First-principles data

compound, space group, method, mean atomic volume [Å^3/atom], expt.
Th(NO3)2(OH)2·2H2O, C2/c, r²SCAN+rVV10, 9.4, "volume 9.71 Å³/atom (110 K, diffraction)"